Computed values

| crystal | symmetry | case | experiment | theory | remark | result |
|---|---|---|---|---|---|---|
| Na2HfWO6 | R-3 | - | - | GGA-PBE | doubtful | harmonic mean of the directional hole effective masses 4.610 m₀ |
| 2H-molybdenum ditelluride | #194 | 2D sheet, thickness of 2 layers | - | LDA | doubtful | harmonic mean of the directional hole effective masses 0.687 m₀ |
| r-BN | R3m | sheet, 4 layers | - | LDA | - | harmonic mean of the directional hole effective masses 1.092 m₀ |
| tetragonal ZrHf$_3$O$_8$ | #121 | - | - | GGA-PBE | doubtful | harmonic mean of the directional hole effective masses 1.276 m₀ |
| monoclinic Al$_5$GaAs$_2$P$_4$ | #6 | - | - | LDA | - | harmonic mean of the directional hole effective masses 0.272 m₀ |
| monoclinic NbTa$_3$N$_4$ | #5 | - | - | GGA-PBEsol | - | harmonic mean of the directional hole effective masses 0.168 m₀; isotropic shear modulus μ (Hill approximation) 265.2 GPa; Young's modulus E in the Hill approximation 637.7 GPa; highest Γ-point phonon frequency of the simulation cell 605.5 1/cm; mixing enthalpy with respect to I41md NbN and I41md TaN -2.621 meV per atom; ν$_{VRH}$ 0.202 |
| cubic OsCaSrH$_6$ | #216 | - | - | PW91 | doubtful | harmonic mean of the directional hole effective masses 6.462 m₀ |
| tetragonal CdTeMoO$_6$ | #113 | 2D sheet, 1-layer | - | rev-vdW-DF2 | doubtful | harmonic mean of the directional hole effective masses 2.401 m₀ |
| phase V sodium sulphate | - | - | - | mBJ | doubtful | harmonic mean of the directional hole effective masses 8.820 m₀ |
| monoclinic ZrHfS$_4$ | #12 | 2D sheet, thickness of 2 layers | - | r2SCAN+D3(BJ) | - | harmonic mean of the directional hole effective masses 0.280 m₀ |
| tetragonal InTlTe$_5$ | #82 | - | - | SCAN | - | harmonic mean of the directional hole effective masses 0.353 m₀; mixing enthalpy with respect to I4/m In$_2$Te$_5$ and I4/m Tl$_2$Te$_5$ 0.986 meV per atom |
| CaBiS2F | P4/nmm | sheet, 1 layer | - | PBE+D3(BJ) | - | harmonic mean of the directional hole effective masses 0.093 m₀ |
| monoclinic InAlB$_4$N$_6$ | #8 | - | - | GGA-PBEsol | - | harmonic mean of the directional hole effective masses 1.181 m₀ |
| monoclinic ordered In$_{0.5}$Al$_{0.25}$Ga$_{0.25}$N | Pm, No. 6 | - | - | GLLB-SC | - | harmonic mean of the directional hole effective masses 0.472 m₀ |
| Al4PAsSb2 | Cm | - | - | r²SCAN | - | harmonic mean of the directional hole effective masses 0.237 m₀ |
| monoclinic Cr$_2$Li$_3$NaO$_8$ | #12 | - | - | GGA-PBEsol | - | harmonic mean of the directional hole effective masses 2.470 m₀; mixing enthalpy with respect to Cmcm Na$_2$CrO$_4$ and Cmcm Li$_2$CrO$_4$ 2.413 meV per atom |
| trigonal Cd$_8$Se$_3$STe$_4$ | #156 | - | - | GGA-PBE | doubtful: the gap is so narrow that the bands may be inverted | harmonic mean of the directional hole effective masses 0.128 m₀ |
| SnPtS4 | - | sheet | - | GGA-PBE | - | harmonic mean of the directional hole effective masses 0.489 m₀ |
| monoclinic PtSn$_2$S$_3$Se$_3$ | #8 | 2D sheet, 1-layer | - | r2SCAN+rVV10 | - | harmonic mean of the directional hole effective masses 0.404 m₀ |
| rhombohedral ZnGeSn$_2$O$_6$ | #146 | - | - | r²SCAN | - | harmonic mean of the directional hole effective masses 1.926 m₀ |
| hexagonal tungsten disulfide | #194 | - | WS2 (single layer, P63/mmc): hole mass = 0.4 m_e (monolayer, film, 110 K, ARPES) | PBE+D3(BJ) | - | harmonic mean of the directional hole effective masses 0.628 m₀ |
| monoclinic Zn$_2$Mg$_3$O$_5$ | #12 | - | - | GGA-PBE | doubtful | harmonic mean of the directional hole effective masses 0.996 m₀ |
| MgCd4Se5 | I-4m2 | - | - | PBE+D3(BJ) | - | harmonic mean of the directional hole effective masses 0.258 m₀ |
| Cs3CdPb2F9 | P-3m1 | - | - | GGA-PBEsol | - | harmonic mean of the directional hole effective masses 1.100 m₀; mixing enthalpy with respect to Pm-3m CsPbF$_3$ and Pm-3m CsCdF$_3$ -2.253 meV per atom |
| monoclinic ZnCdMg$_2$S$_4$ | #6 | - | - | r²SCAN | - | harmonic mean of the directional hole effective masses 0.743 m₀ |
| Hf2ZrSnSi4O16 | P-4m2 | - | - | GGA-PBEsol | - | harmonic mean of the directional hole effective masses 2.286 m₀; isotropic shear modulus μ (Hill approximation) 102.7 GPa; Young's modulus E in the Hill approximation 267.0 GPa; highest Γ-point phonon frequency of the simulation cell 1048 1/cm; mixing enthalpy with respect to I-4m2 HfSnSi$_2$O$_8$ and I-4m2 HfZrSi$_2$O$_8$ -0.047 meV per atom |
| rhombohedral GeSb$_2$Se$_4$ | #160 | - | - | r²SCAN | - | harmonic mean of the directional hole effective masses 0.152 m₀ |
| tetragonal GaInLi$_2$Cs$_4$Cl$_{12}$ | #139 | - | - | PW91 | - | harmonic mean of the directional hole effective masses 1.678 m₀ |
| trigonal Al$_8$AsP$_7$ | #156 | - | - | PBE+D3(BJ) | - | harmonic mean of the directional hole effective masses 0.412 m₀ |
| rhombohedral cadmium chloride | #166 | - | - | PBE+D3(BJ) | doubtful | harmonic mean of the directional hole effective masses 1.317 m₀ |
| rhombohedral GaInSSe | #160 | 2D sheet, thickness of 3 layers | - | r2SCAN+D3(BJ) | doubtful | harmonic mean of the directional hole effective masses 3.517 m₀ |
| Y2ScInF12 | I-42m | - | - | LDA | doubtful | harmonic mean of the directional hole effective masses 3.618 m₀ |